DFT (PBEsol) gives TaMnIr2 (Pmmm, orthorhombic) (at a pressure of 6 GPa) (remark: not the ground state) a magnetic moment per atom of 0.0 μ_B/atom.

DFT-LDA predicts that AlNiO3 (R3c, rhombohedral) (fixed TiNiO3 cell) has a magnetic moment per atom of 0.2 μ_B/atom.

PBEsol+SOC predicts that AgMnS2 (P63/mmc, hexagonal) (fixed AgNiS2 cell) has a magnetic moment per atom of 0.5 μ_B/atom.

BEEF-vdW predicts that Fe4CoSi2 (R-3m, rhombohedral) (fixed Fe4CoGe2 cell) has a magnetic moment per atom of 1.2 μ_B/atom.

LDA+SOC predicts that URhAl (P-62m, hexagonal) has a magnetic moment per atom of 0.4 μ_B/atom. In the lab, it shows a saturation moment per atom of 0.35 μB (single crystal, 2 K, SQUID magnetometry).

DFT (PBEsol) gives ZrIrCo4 (F-43m, cubic) a magnetic moment per atom of 1.0 μ_B/atom.

rMS-RPBEl predicts that FeSnPb (Ima2, orthorhombic) (FM) has a magnetic moment per atom of 0.9 μ_B/atom.

DFT (PBEsol) predicts that NbV2Pb6 (C222) has a magnetic moment per atom of 0.3 μ_B/atom.

r2SCAN meta-GGA predicts that Mn2SiGe (P21, monoclinic) ((001) plane strained biaxially by +1.6%, remaining dimensions unchanged) has a magnetic moment per atom of 1.1 μ_B/atom. Experimentally, unstrained MnSi0.5Ge0.5 (alloy, B20 cubic chiral, P213) has a saturation moment per atom of 0.5 μB (high-field magnetization).

DFT (PBEsol) gives Fe5Ir4 (I4/mmm, tetragonal) (remark: not the ground state; doubtful) a magnetic moment per atom of 0.8 μ_B/atom.

HSE12s gives VNi2Se6 (C2/m, monoclinic) (fixed VNi2Te6 cell) (remark: doubtful: the cells may be in different spin or electronic states, so their differences needn't come from the stated change) a magnetic moment per atom of 0.1 μ_B/atom.

AM05 gives Ba2Cu2NiO2Se2 (I4/mmm, tetragonal) a magnetic moment per atom of 0.0 μ_B/atom.

r2SCAN meta-GGA predicts that MnFeCo2As2 (Pmc21) has a magnetic moment per atom of 1.1 μ_B/atom.

PBEsol+SOC predicts that Pb3RuFe2O9 (P4/mmm, tetragonal) has a magnetic moment per atom of 0.5 μ_B/atom.

DFT (PBEsol) predicts that CrBi4Te7 (C2/m) (+1.6% biaxial strain in the (010) plane) has a magnetic moment per atom of 0.3 μ_B/atom.

DFT (PBEsol) predicts that Y2FeC (Immm, orthorhombic) (biaxially strained by -1% in the (001) plane) has a magnetic moment per atom of 0.2 μ_B/atom.

HSE06 hybrid DFT gives Fe2CoAlC (P4/mmm, tetragonal) a magnetic moment per atom of 1.2 μ_B/atom.

DFT (PBEsol) predicts that Hf3FeIr2 (P4/mmm, tetragonal) (biaxially strained by +2.4% in the (001) plane) (remark: doubtful) has a magnetic moment per atom of 0.1 μ_B/atom.

r2SCAN meta-GGA predicts that SrCaFe2O4 (I4/mmm) has a magnetic moment per atom of 0.9 μ_B/atom.

DFT-LDA predicts that Co3Ni3GeSi5 (Pmm2, orthorhombic) (biaxially strained by -1.5% in the (001) plane) has a magnetic moment per atom of 0.1 μ_B/atom.

MS2 gives VBPO (P4/nmm) a magnetic moment per atom of 0.6 μ_B/atom.

HSE06+D3(BJ) predicts that PuOI (P4/nmm, tetragonal) has a magnetic moment per atom of 1.7 μ_B/atom.

DFT (PBEsol) predicts that LiTbNiSn (F-43m) has a magnetic moment per atom of 1.5 μ_B/atom.

r2SCAN meta-GGA gives Mn4Fe2GeSi (P-4m2, tetragonal) (biaxially strained by -3.6% in the (001) plane) (remark: doubtful) a magnetic moment per atom of 0.5 μ_B/atom.

revTPSS gives O (R-3m, rhombohedral) (at a pressure of 1.5 GPa) a magnetic moment per atom of 1.0 μ_B/atom.

DFT (PBEsol) predicts that FePt4Pd4 (I4/mmm, tetragonal) has a magnetic moment per atom of 0.6 μ_B/atom.

DFT (PBEsol) predicts that HfRhCoGa (F-43m) (+2.4% shear strain between [110] and [001]) has a magnetic moment per atom of 0.2 μ_B/atom.

LDA+U gives hedenbergite (CaFeSi2O6) (FM) a magnetic moment per atom of 0.4 μ_B/atom.

r2SCAN meta-GGA predicts that BiRuF6 (R-3) has a magnetic moment per atom of 0.1 μ_B/atom.

r2SCAN meta-GGA predicts that hexagonal Mn5Ge3 (P63/mcm) has a magnetic moment per atom of 1.8 μ_B/atom. As measured, it has a net moment of 1.62 μB/atom (on a bulk sample).

DFT-LDA gives CoPt2 (I4/mmm, tetragonal) (biaxially strained by +1% in the (001) plane) a magnetic moment per atom of 0.8 μ_B/atom.

DFT-LDA gives CrCo4Al3 (P4/mmm, tetragonal) a magnetic moment per atom of 0.4 μ_B/atom.